Calculated properties

[PBE+U] Mn₃Cu₂TeO₈ (R-3m): net magnetic moment μ = 0.93 Bohr magnetons per atom
[LDA] ordered GeS₀.₅Se₀.₂₅Te₀.₂₅ (Pm): formation energy = -0.23 eV atom⁻¹
[SevenNet-0 (machine-learned potential)] ordered Si₀.₁Ge₀.₉ (R3m): stiffness matrix element C44 = 15.71 GPa, Poisson's ratio (Hill) = 0.354, theoretical Vickers hardness (Hv, empirical model) = 2.400 GPa, aggregate compressional wave velocity VP = 3.806 km s⁻¹, polycrystalline shear wave velocity = 1.808 km s⁻¹, θD from the mean sound velocity = 212.1 K
[MS2] Pb₂SiC (P-6m2) (remark: doubtful: it includes the strain energy of another functional's geometry): formation energy = 2.22 eV atom⁻¹
[PBEsol] rock-salt YSb (Fm-3m): Poisson's ratio (Hill) = 0.264, aggregate compressional wave velocity VP = 4.338 km s⁻¹, polycrystalline shear wave velocity = 2.457 km s⁻¹, θD from the mean sound velocity = 266.0 K
[WC] InGaAlP3 (P3m1): hole effective mass mh* harmonically averaged over directions = 0.225 m_0
[GFN1-xTB (tight binding)] zinc-blende cuprous chloride (F-43m), +4.5% uniaxial strain along [110]: E_strain = 5.022 meV atom⁻¹, σ (uniaxial, tension positive) = 1.787 GPa
[PBE] Hf2Ti5N7 (C2/m), C2/m order with 52% unlike pairs: average volume per atom = 10.3 Å³ per atom
[rSCAN] InAlO₃ (P6₃/mmc), at 4.5 GPa: hole effective mass mh* harmonically averaged over directions = 1.486 m_0
[PET-OMat-S (machine-learned potential)] LuInGa2O6 (P-3m1): average volume per atom = 12.1 Å³ per atom
[PBE] β-HGaO₂: formation energy = -1.53 eV atom⁻¹ [measured: HGaO2 (Pnma): formation enthalpy = -705.1 kJ/mol (powder, from solubility measurements and heat-capacity entropy)]
[PET-OMAD-S (machine-learned potential)] B2 MgLi (Pm-3m): average volume per atom = 19.8 Å³ per atom